When tetragonal YAu4Al8 (I4/mmm) is calculated with GGA-PBE, the volume is 17.8 Å³ per atom. We ran HSE06@PBE on a sheet of Sb3GaSe4Te2 (+0.5% equibiaxial in-plane strain) and found that its calculated smallest direct gap is 0.903 eV. We ran GGA-PBEsol on In4Te2SeS (Fmm2) (at 4 GPa) and found that its lattice constant a is 6.850 Å, its lattice constant b is 10.88 Å, its lattice constant c is 10.71 Å, its density is 6.872 g/cm³, its mean distance to the nearest neighbour is 2.775 Å and its shortest distance from In to its first shell of neighbours is 2.504 Å. When a sheet of BiSb5Te9 is calculated with WC, the ionization potential is 4.97 eV. We ran r²SCAN on rhombohedral InVO3 (R32) and found that its net moment is 0.40 μB per atom. When monoclinic CuAg2TeS3I (Cm) is calculated with GGA-PBE (remark: without LO-TO splitting), the top optical phonon is 314 cm⁻¹. When tetragonal LaNbC2 (P4/mmm) is calculated with MACE-MPA-0 (machine-learned potential), the bulk modulus is 174 GPa. We ran GGA-PBEsol on Sn3SiO8 (P2) (+2% uniaxial strain along [100]) and found that its volume is 10.9 Å³ per atom. When hexagonal Li2Ag (P6/mmm) is calculated with GGA-PBEsol, the elastic Debye temperature is 251.0 K. We ran GGA-PBE on orthorhombic Li3SbTe4 (Amm2) and found that its density of states within about 0.4 eV of the Fermi level is 0.231 states/eV per atom and its energy relative to the I-42m order is -1.896 meV/atom. We ran GGA-PBE on tetragonal Co4Al3Fe (P4/mmm) (under biaxial strain of +1% in the (100) plane) and found that its lattice constant c is 2.913 Å, its density is 6.568 g/cm³, its mean distance to the nearest neighbour is 2.471 Å, its shortest distance from Co to its first shell of neighbours is 2.460 Å, its longest distance from Co to its first shell of neighbours is 2.915 Å and its strain normal to the (100) plane is -1.089 %. We ran r²SCAN on wurtzite InN (P6_3mc) (remark: without LO-TO splitting) and found that its top optical phonon is 571 cm⁻¹. When InN (F-43m) is measured, the highest zone-centre phonon is 457 cm⁻¹ (film, Raman scattering). When monoclinic ordered Mg0.5Zn0.5O (Cm) (under biaxial strain of -1% in the (010) plane) is calculated with GGA-PBEsol, the volume is 11.7 Å³ per atom. When tetragonal LaLuAl2O6 (P4/mmm) is calculated with r²SCAN, the volume is 10.3 Å³ per atom. When trigonal ordered Hf0.5Ti0.5S2 (P-3m1) (under biaxial strain of +1% in the (0001) plane) is calculated with optB88-vdW, the energy relative to the unstrained cell is 1.935 meV/atom and the mean in-plane stress, positive in tension is 1.604 GPa. When orthorhombic Ag3Zn3CdSn (Pmm2) is calculated with GGA-PBEsol, the density is 8.669 g/cm³, the mean distance to the nearest neighbour is 2.721 Å, the lattice constant a is 3.188 Å, the lattice constant b is 8.363 Å, the lattice constant c is 5.395 Å and the mean distance from the Cd site to its 10 nearest neighbours is 2.992 Å.